Compound, Symmetry, Case, Functional, Remark, Result, measured
Ta4NiAl, P4/mcc, "Ga substituting for Al, 1 in 4", r²SCAN, -, lattice constant a 6.287 Å; lattice constant c 4.947 Å; mean distance from the doped site to its 10 nearest neighbours 2.698 Å; change in volume per atom -0.328 %, -
Re3SnS4Te4, R3m, -, r²SCAN, -, lattice constant a 7.082 Å; lattice constant c 20.71 Å, -
Rb2CuVS4, Fddd, "Ti substituting for V, 1 in 4", r²SCAN, -, lattice constant a 5.476 Å; lattice constant b 13.39 Å; lattice constant c 23.74 Å; mean distance from the doped site to its 4 nearest neighbours 2.259 Å; change in volume per atom 1.212 %, -
Ba2NbN3, C2/c, -, HSE06, -, lattice constant a 6.166 Å; lattice constant b 11.79 Å; lattice constant c 13.24 Å; density 5.653 g/cm³; mean distance to the nearest neighbour 2.199 Å; β of the conventional cell 91.36 °, "a = 6.132 Å (diffraction, on the paper's own axes)"
Mo2Sb3, C2/m, -, r²SCAN, -, lattice constant a 14.53 Å; lattice constant b 3.414 Å; lattice constant c 10.45 Å, -
PtSSe, R-3m, "vanadium substitutional on Pt, 1 in 8", r²SCAN+D3(BJ), -, lattice constant a 3.605 Å; lattice constant c 32.11 Å; mean distance from the doped site to its 6 nearest neighbours 2.472 Å; change in volume per atom -0.805 %, -
GdPS, Pnma, "I substitutional on S (site 2 of 2), 1 in 16", PBEsol, -, lattice constant a 5.377 Å; lattice constant b 5.305 Å; lattice constant c 16.64 Å; mean distance from the doped site to its 5 nearest neighbours 2.974 Å; change in volume per atom 0.949 %, -
V15Mn, Cmmm, "Ta substitutional on vanadium (site 1 of 7), 1 in 30", r²SCAN, -, lattice constant a 5.946 Å; lattice constant b 8.452 Å; lattice constant c 8.401 Å; mean distance from the doped site to its 8 nearest neighbours 2.665 Å; change in volume per atom 1.288 %, -
lunar caustic (AgNO3), P2_12_12, "Cd substitutional on Ag, 1 in 8", r²SCAN, -, lattice constant a 3.935 Å; lattice constant b 6.482 Å; lattice constant c 5.145 Å; mean distance from the doped site to its 6 nearest neighbours 2.362 Å; change in volume per atom -0.302 %, -
Sr2Zn2P3, P-1, -, r²SCAN, -, lattice constant a 4.149 Å; lattice constant b 8.213 Å; lattice constant c 9.635 Å, -
magnesium metasilicate post-perovskite, Cmcm, "Ni substitutional on Mg, 1 in 10", HSE06, -, lattice constant a 2.676 Å; lattice constant b 9.111 Å; lattice constant c 6.665 Å; mean distance from the doped site to its 8 nearest neighbours 2.229 Å; change in volume per atom 0.475 %, -
CaPdIn2, Cmcm, -, r²SCAN, -, lattice constant a 4.476 Å; lattice constant b 10.42 Å; lattice constant c 7.800 Å; density 6.870 g/cm³; mean distance to the nearest neighbour 2.810 Å; shortest distance between two atoms 2.767 Å, "a = 4.444, b = 10.38, c = 7.813 Å (single crystal, single-crystal X-ray diffraction, on the paper's own axes)"
La2SnGe2, P4/mbm, "Sb substitutional on Sn, 1 in 6", r²SCAN, -, lattice constant a 7.706 Å; lattice constant c 4.482 Å; mean distance from the doped site to its 4 nearest neighbours 3.135 Å; change in volume per atom 0.184 %, -
Cr2CoGe, F-43m, -, PBEsol, doubtful, lattice constant a 5.694 Å; density 8.474 g/cm³; mean distance to the nearest neighbour 2.466 Å; shortest distance between two atoms 2.466 Å, -
A15 Mo3Al, -, "Ti substitutional on Mo, 1 in 24", r²SCAN, -, lattice constant a 4.948 Å; mean distance from the doped site to its 14 nearest neighbours 2.876 Å; change in volume per atom 0.157 %, -
BeLa3LuS7, P6_3, "Br substitutional on S (site 1 of 3), 1 in 14", r²SCAN, -, lattice constant a 10.39 Å; lattice constant c 6.067 Å; mean distance from the doped site to its nearest neighbour 2.357 Å; change in volume per atom -0.021 %, -